[PBEsol] VAl4O7 in Cmcm, #63, substitutional Ti on the vanadium site, substitution level 1/4: substitution energy E_sub = -1.03 eV
[r²SCAN+SOC] Hf3Ge2 in P4/mbm, #127, substitutional Ru on the Ge site, substitution level 1/12 (remark: doubtful: it includes the strain energy of another functional's geometry): substitution energy E_sub = 1.46 eV
[HSE06] InAl4As4Sb in R3m, #160, (11-20) facet, d_slab = 4.1 Å: surface formation energy = 0.53 J/m^2
[HSE06] Hf2CoSn in P2_1/m, #11: electronic density of states near the Fermi level (within about 0.2 eV) = 0.517 states/eV per atom
[r²SCAN] MAX-phase Ta2GaC, substitutional Pb on the Ta site, substitution level 1/16: electronic density of states near the Fermi level (within about 0.4 eV) = 0.357 states/eV per atom
[MS1] Ga2Al3P4As in Imm2, #44 (remark: doubtful): electron effective mass m* = 0.39 m_e
[PBEsol] HfVGe in P4/nmm, #129, (100) facet, d_slab = 14.6 Å: surface formation energy = 2.65 J/m^2
[HSE06] HgGeF6 in R-3, #148: calculated widest gap in the density of states around E_F = 4.879 eV, calculated HOMO-LUMO gap = 4.879 eV
[HSE06] Mg2InGa in P4/mmm, neutral In-on-Mg antisite, 32-atom cell, from the pure elements (remark: doubtful: it includes the strain energy of another functional's geometry): formation energy = 0.32 eV
[MEAM (force field)] PtNi2 in C2/m, (100) surface, 15.4 Å film: surface formation energy = 2.18 J/m^2
[HSE06] tungsten diarsenide in C2/m, #12, substitutional Cr on the W site, substitution level 1/12: electronic density of states near the Fermi level (within about 0.4 eV) = 0.247 states/eV per atom, spin polarization P close to the Fermi level = -3.67 %, total spin magnetic moment of the cell = 2.762 μB, maximum local spin moment = 2.996 μB
[HSE06] PrTeCl in P4/nmm, #129: calculated widest gap in the density of states around E_F = 1.074 eV, calculated HOMO-LUMO gap = 1.074 eV, maximum local spin moment = 2.006 μB
[PBEsol] Co5Ni4 in I4/mmm, #139: electronic density of states near the Fermi level (within about 0.4 eV) = 1.101 states/eV per atom, spin polarization P close to the Fermi level = -59.44 %, maximum local spin moment = 1.675 μB
[LDA] K2Na2Ag2SbBi in Pm, #6: mean atomic volume = 28.2 A^3/atom
[PBEsol] Sc4In3N7 in Imm2, #44, substitutional Pb on the In site (site 3 of 3), substitution level 1/6: substitution energy E_sub = 2.32 eV
[HSE06] delafossite ScCuO2 in R-3m, Ti substituting for Sc, 1 in 13 (remark: doubtful): calculated widest gap in the density of states around E_F = 2.326 eV [observed: undoped ScCuO2 (3-layer polytype, R-3m): optical gap 3.88 eV (powder, UV-vis absorption spectra)]